Task: estimate the DFT (PBE) result for cubic TiBaO₃.
Answer: compression modulus 163 GPa
When it is measured, the bulk modulus is 200 GPa (cubic perovskite).

Q: What does optB88-vdW give for purple plague (AuAl2) (space group Fm-3m)?
A: The compression modulus is 103 GPa.

Task: estimate the r2SCAN+rVV10 result for BiMnK (space group P4/nmm, tetragonal).
Answer: compression modulus 26 GPa

Q: What does DFT (PBE) give for RhNi2Al3 (space group P-3m1)?
A: The compression modulus is 169 GPa.

Task: estimate the r2SCAN+D3(BJ) result for wurtzite AlSb.
Answer: compression modulus 58 GPa
As measured, AlSb (F-43m) has a bulk modulus of 58.2 GPa.

Q: What does rev-vdW-DF2 give for ordered Sn₀.₅Si₀.₅O₂ (space group F4̄3m, cubic)?
A: The compression modulus is 98 GPa.

Task: estimate the SevenNet-l3i5 (machine-learned potential) result for ordered PbZr₀.₅Ti₀.₅O₃ (space group P4/mmm, tetragonal).
Answer: compression modulus 163 GPa
Experimentally, PbZr0.5Ti0.5O3 (alloy) has a bulk modulus of 76 GPa (ceramic, sample possibly porous).

Q: What does DFT (PBE) give for ordered TiS₁.₇₅Se₀.₂₅ (space group R3m, rhombohedral) (on the lattice of Ge4S7Se)?
A: The compression modulus is 39 GPa.

Q: What does PBE+D4 give for Li3Zn (space group Fm-3m)?
A: The compression modulus is 24 GPa.

Q: What does SevenNet-l3i5+D3(BJ) (machine-learned potential) give for GeSSe (space group P3m1, trigonal)?
A: The compression modulus is 37 GPa.

Q: What does MEAM (force field) give for hcp Ir (space group P6₃/mmc, hexagonal)?
A: The compression modulus is 371 GPa.
Measurements on Ir (fcc, Fm-3m) find a bulk modulus of 355 GPa (300 K).

Task: estimate the rigid-ion Morse (force field) result for ordered Mg₀.₅Zn₀.₅GeO₃ (space group R3, rhombohedral).
Answer: compression modulus 189 GPa

Q: What does DFT (PBEsol) give for ordered In₀.₂₅Sc₀.₅Al₀.₂₅N (space group P4̄m2, tetragonal)?
A: The compression modulus is 154 GPa.

Q: What does DFT (r2SCAN) give for ordered Mg₀.₃₇₅Hg₀.₃₇₅Zn₀.₂₅Se (space group Cmm2, orthorhombic)?
A: The compression modulus is 53 GPa.

Q: What does LAK give for Al₂InP₂As (space group P3m1, trigonal)?
A: The compression modulus is 76 GPa.

Task: estimate the GFN1-xTB (tight binding) result for ordered AlP₀.₂₅As₀.₇₅ (space group Amm2, orthorhombic).
Answer: compression modulus 68 GPa